Calculated properties

Mg3Hf4Co4Cu3Sb7 (Imm2) was studied in r2SCAN, where its crystal density equals 8.70 g/cm³, its E_compound − E_competing phases equals 30 meV/atom and its E_coh per atom equals 4.27 eV per atom.
Mg5Sn2 (Ibam) was studied in r2SCAN, where its atomic volume equals 23.1 Å³/atom.
Within r2SCAN, C3Hf2Zr (P-3m1) is found to have a ΔH_f of -1.05 eV per atom.
Within r2SCAN, Mg2Zr3N5 (Cmmm) is found to have a computed bandgap of 0.00 eV.
CdPbPdPt (Cmcm) was studied in r2SCAN, where its ΔH_f equals -0.34 eV per atom.
CuO6V2 (Pbcn) was studied in r2SCAN+U+rVV10 (remark: the magnetic order is undecided), where its maximum on-site magnetic moment equals 0.73 Bohr magnetons, its μ_0M_s equals 0.00 T and its magnetic energy difference ΔE = E_other − E_FM (lowest-energy other order) equals 0.0 meV per magnetic atom. As measured, CuO6V2 (triclinic, P-1) has an ordered moment of 0.7 μB (for Cu, 0 K, powder neutron diffraction with NMR extrapolation).
GePtTh (P63/mmc) was studied in r2SCAN, where its crystal density equals 12.65 g/cm³, its E_compound − E_competing phases equals 12 meV/atom, its E_coh per atom equals 6.36 eV per atom and its D(E_F) equals 0.42 per eV per atom.
Within r2SCAN, C5Hf2MoZr2 (C2/m) is found to have a magnetization M of 0.00 μB/atom.